Calculations on Cd3PtGa3Ge2 (P-62m) (at 9 GPa) with r2SCAN yield a length of lattice vector a of 6.786 Å, a lattice parameter c of 3.938 Å, a crystal density of 9.377 g/cc, a mean nearest-neighbour (NN) spacing of 2.637 Å, a shortest Ga–neighbor distance in the first coordination shell of 2.591 Å and a longest Ga bond length in the first coordination shell of 3.092 Å.
Calculations on Mn2CoGe (P4/mmm, No. 123) (under biaxial strain of -1.5% in the (001) plane) with PBEsol yield a length of lattice vector a of 3.522 Å, a lattice parameter c of 3.672 Å, a crystal density of 8.803 g/cc, a mean nearest-neighbour (NN) spacing of 2.490 Å, a shortest Co–neighbor distance in the first coordination shell of 2.490 Å and a longest Co bond length in the first coordination shell of 2.544 Å.
With r2SCAN+rVV10, we obtain for Hf4ZrSe8Te2 (P3m1) (at 6 GPa) a length of lattice vector a of 3.690 Å, a lattice parameter c of 29.60 Å, a crystal density of 8.050 g/cc, a mean nearest-neighbour (NN) spacing of 2.660 Å, a shortest Hf–neighbor distance in the first coordination shell of 2.613 Å and a longest Hf bond length in the first coordination shell of 2.834 Å.
With r2SCAN, we obtain for RuBi2O6 (C2/m, No. 12) (under biaxial strain of -1.6% in the (100) plane) a length of lattice vector a of 16.21 Å, a cell length b of 3.725 Å, a lattice parameter c of 7.927 Å, a crystal density of 8.703 g/cc, a mean nearest-neighbour (NN) spacing of 2.041 Å and a shortest Bi–neighbor distance in the first coordination shell of 2.275 Å.
With r2SCAN, we obtain for YCo (Cmcm, No. 63) a length of lattice vector a of 4.103 Å, a cell length b of 10.14 Å, a lattice parameter c of 3.854 Å, a crystal density of 6.125 g/cc, a mean nearest-neighbour (NN) spacing of 2.535 Å and a shortest Y–neighbor distance in the first coordination shell of 2.866 Å. Experimentally, it has a = 4.106, b = 10.358, c = 3.906 Å (single-crystal and powder diffraction, on the paper's own axes).
With r2SCAN, we obtain for NbMoF6 (P4/mmm, No. 123) a length of lattice vector a of 5.829 Å, a lattice parameter c of 4.095 Å, a crystal density of 3.614 g/cc and a mean nearest-neighbour (NN) spacing of 2.048 Å.
With r2SCAN+D3(BJ), we obtain for ordered HfS0.5Se1.5 (P3m1, No. 156) (under biaxial strain of -2% in the (0001) plane) a length of lattice vector a of 3.639 Å, a lattice parameter c of 12.34 Å, a crystal density of 7.345 g/cc, a mean nearest-neighbour (NN) spacing of 2.604 Å, a shortest S–neighbor distance in the first coordination shell of 2.526 Å and a longest S bond length in the first coordination shell of 2.526 Å.
Calculations on C20H8N2S4 (P21/c) with HSE06+D3 yield a length of lattice vector a of 11.37 Å, a cell length b of 5.023 Å, a lattice parameter c of 18.14 Å, a crystal density of 1.646 g/cc, a mean nearest-neighbour (NN) spacing of 1.271 Å and a lattice angle β of the conventional cell of 128.0 degrees. Experimentally, it has a = 25.72, c = 17.064 Å (single crystal, 173.1 K, single-crystal X-ray diffraction, on the paper's own axes).
Calculations on Eu2Rh2Al8SiGe3 (I4mm) (at 4 GPa) with PBEsol yield a length of lattice vector a of 5.823 Å, a lattice parameter c of 16.38 Å, a crystal density of 5.810 g/cc, a mean nearest-neighbour (NN) spacing of 2.529 Å, a shortest Si–neighbor distance in the first coordination shell of 2.347 Å and a longest Si bond length in the first coordination shell of 2.547 Å.
With r2SCAN+D3(BJ), we obtain for WSnS4 (Pmmn, No. 59) a length of lattice vector a of 3.362 Å, a cell length b of 11.93 Å, a lattice parameter c of 6.236 Å, a crystal density of 5.718 g/cc and a mean nearest-neighbour (NN) spacing of 2.443 Å.
With r2SCAN, we obtain for Au8In2Bi (P-1, No. 2) a length of lattice vector a of 5.224 Å, a cell length b of 5.721 Å, a lattice parameter c of 8.024 Å, a crystal density of 15.03 g/cc, a mean nearest-neighbour (NN) spacing of 2.849 Å and a shortest Au–neighbor distance in the first coordination shell of 2.764 Å.
Calculations on InGa4P2As3 (Imm2) (-4.5% biaxial strain in the (001) plane) with HSE06 yield a length of lattice vector a of 3.823 Å, a cell length b of 3.832 Å, a lattice parameter c of 29.53 Å, a crystal density of 5.223 g/cc, a mean nearest-neighbour (NN) spacing of 2.395 Å and a shortest Ga–neighbor distance in the first coordination shell of 2.347 Å.
Calculations on U3O8 (Cmmm, No. 65) (under biaxial strain of +0.75% in the (010) plane) with PBEsol yield a length of lattice vector a of 6.986 Å, a cell length b of 11.43 Å, a lattice parameter c of 4.156 Å, a crystal density of 8.425 g/cc, a mean nearest-neighbour (NN) spacing of 2.095 Å and a shortest U–neighbor distance in the first coordination shell of 2.078 Å. As measured, unstrained U3O8 (orthorhombic, Amm2) has a density of 8.3 g/cm³ (293 K).
Calculations on CuAl2-type FeGe2 with PBEsol yield a length of lattice vector a of 5.819 Å, a lattice parameter c of 4.888 Å, a crystal density of 8.069 g/cc, a mean nearest-neighbour (NN) spacing of 2.491 Å, a shortest Ge–neighbor distance in the first coordination shell of 2.514 Å and a longest Ge bond length in the first coordination shell of 3.107 Å. Experimentally, it has a = 5.9, c = 4.94 Å (tetragonal) and a density of 7.7 g/cm³ (tetragonal).
With rVV10, we obtain for C23H11F5O2S2 (P-1, No. 2) (under an applied pressure of 1.5 GPa) a length of lattice vector a of 7.855 Å, a cell length b of 9.662 Å, a lattice parameter c of 12.00 Å, a crystal density of 1.899 g/cc, a mean nearest-neighbour (NN) spacing of 1.262 Å and a shortest C–neighbor distance in the first coordination shell of 1.081 Å. In experiments on C23H11F5O2S2 (P-1), a = 8.326, b = 9.951, c = 12.787 Å (293 K, X-ray diffraction, on the paper's own axes).
With r2SCAN, we obtain for BaCo2Ga5 (Immm) a length of lattice vector a of 4.086 Å, a cell length b of 6.880 Å, a lattice parameter c of 10.60 Å, a crystal density of 6.729 g/cc and a mean nearest-neighbour (NN) spacing of 2.481 Å.
With HSE06+D3, we obtain for CO2 (R-3c, No. 167) a length of lattice vector a of 10.06 Å, a lattice parameter c of 12.41 Å, a crystal density of 1.613 g/cc and a mean nearest-neighbour (NN) spacing of 1.162 Å. When CO2 (solid, Pa-3) is measured, the density is 1.56 g/cm³ (solid).
With HSE06+D3, we obtain for Hf4SnS9Se (P3m1, No. 156) (under an applied pressure of 8 GPa) a length of lattice vector a of 3.530 Å, a lattice parameter c of 27.14 Å, a crystal density of 6.806 g/cc, a mean nearest-neighbour (NN) spacing of 2.504 Å, a shortest Se–neighbor distance in the first coordination shell of 2.607 Å and a longest Se bond length in the first coordination shell of 2.607 Å.
Calculations on Pb5CdSe3Te3 (P3m1, No. 156) (under biaxial strain of -4.5% in the (11-20) plane) with HSE06 yield a length of lattice vector a of 4.341 Å, a lattice parameter c of 20.69 Å, a crystal density of 8.323 g/cc, a mean nearest-neighbour (NN) spacing of 2.918 Å, a shortest Pb–neighbor distance in the first coordination shell of 2.881 Å and a longest Pb bond length in the first coordination shell of 3.266 Å.
With PBEsol, we obtain for AgCo4 (I4/m) (+1.5% biaxial strain in the (001) plane) a length of lattice vector a of 5.758 Å, a lattice parameter c of 3.540 Å, a crystal density of 9.723 g/cc, a mean nearest-neighbour (NN) spacing of 2.441 Å, a shortest Ag–neighbor distance in the first coordination shell of 2.567 Å and a longest Ag bond length in the first coordination shell of 2.607 Å.
With r2SCAN, we obtain for CaMnSb2 (P4/nmm) (+3% biaxial strain in the (001) plane) a length of lattice vector a of 4.467 Å, a lattice parameter c of 10.89 Å, a crystal density of 5.174 g/cc, a mean nearest-neighbour (NN) spacing of 3.010 Å, a shortest Sb–neighbor distance in the first coordination shell of 2.771 Å and a longest Sb bond length in the first coordination shell of 3.339 Å. In experiments on unstrained CaMnSb2 (SrZnSb2 type, Pnma), the density is 5.43 g/cm³ (single crystal, X-ray density, X-ray diffraction).
Calculations on TaMo3Se8 (P-6m2) with r2SCAN+D3(BJ) yield a length of lattice vector a of 3.342 Å, a lattice parameter c of 25.90 Å, a crystal density of 7.295 g/cc, a mean nearest-neighbour (NN) spacing of 2.543 Å, a shortest Ta–neighbor distance in the first coordination shell of 2.569 Å and a longest Ta bond length in the first coordination shell of 2.569 Å.
Calculations on Ag4Co3IrTe8 (R-3m, No. 166) (under biaxial strain of -1% in the (0001) plane) with r2SCAN yield a length of lattice vector a of 7.650 Å, a lattice parameter c of 23.97 Å, a crystal density of 7.470 g/cc, a mean nearest-neighbour (NN) spacing of 2.588 Å, a shortest Ag–neighbor distance in the first coordination shell of 2.667 Å and a longest Ag bond length in the first coordination shell of 2.681 Å.
Calculations on KAgMnF4 (P4/mmm) with PBE+U yield a length of lattice vector a of 4.219 Å and a lattice parameter c of 12.88 Å.
Calculations on BaSrBi4O12 (C2/m, No. 12) with r2SCAN yield a length of lattice vector a of 12.46 Å, a cell length b of 9.713 Å, a lattice parameter c of 5.604 Å, a crystal density of 6.865 g/cc, a mean nearest-neighbour (NN) spacing of 2.169 Å and a lattice angle β of the conventional cell of 116.7 degrees.
With r2SCAN, we obtain for KTiCl3 (P63/mmc) a length of lattice vector a of 7.165 Å, a lattice parameter c of 5.484 Å, a crystal density of 2.633 g/cc and a mean nearest-neighbour (NN) spacing of 2.689 Å.
With r2SCAN, we obtain for Pd7Sn (Fm-3m) a length of lattice vector a of 7.919 Å, a crystal density of 11.55 g/cc and a mean nearest-neighbour (NN) spacing of 2.800 Å.
With r2SCAN, we obtain for Y4PtAl3 (Pmm2, No. 25) a length of lattice vector a of 3.889 Å, a cell length b of 4.399 Å, a lattice parameter c of 11.29 Å, a crystal density of 5.428 g/cc, a mean nearest-neighbour (NN) spacing of 2.871 Å and a shortest Al–neighbor distance in the first coordination shell of 2.689 Å.
With rev-vdW-DF2, we obtain for VSn2PtS8 (P2/m, No. 10) a length of lattice vector a of 6.226 Å, a cell length b of 3.559 Å, a lattice parameter c of 11.10 Å, a crystal density of 4.994 g/cc, a mean nearest-neighbour (NN) spacing of 2.488 Å and a lattice angle β of the conventional cell of 90.10 degrees.
With r2SCAN+D3(BJ), we obtain for NbPtS2Se2 (Pm, No. 6) a length of lattice vector a of 5.923 Å, a cell length b of 3.513 Å, a lattice parameter c of 5.931 Å, a crystal density of 6.865 g/cc, a mean nearest-neighbour (NN) spacing of 2.456 Å and a lattice angle β of the conventional cell of 90.99 degrees.
Calculations on TiNb4N5 (C2/m) (at 12 GPa) with r2SCAN yield a length of lattice vector a of 10.23 Å, a cell length b of 3.016 Å, a lattice parameter c of 7.554 Å, a crystal density of 8.008 g/cc, a mean nearest-neighbour (NN) spacing of 2.127 Å and a shortest Ti–neighbor distance in the first coordination shell of 2.064 Å.
Calculations on Mg6RhPt5 (Cmmm, No. 65) with r2SCAN yield a length of lattice vector a of 4.324 Å, a cell length b of 12.99 Å, a lattice parameter c of 6.504 Å, a crystal density of 11.13 g/cc, a mean nearest-neighbour (NN) spacing of 2.697 Å and a shortest Mg–neighbor distance in the first coordination shell of 2.690 Å.